Within G0W0 from r2SCAN, In3GaP4 [I-42m] (start: r²SCAN) is found to have a lowest direct E_g^QP (G0W0 from r2SCAN) of 1.64 eV and an E_g,dir − E_g (G0W0 on r2SCAN) of 0.00 eV. In experiments on In0.75Ga0.25P (P63mc), the band gap is 1.6 eV (nanostructure, 10 K, photoluminescence assigned to band-to-band emission).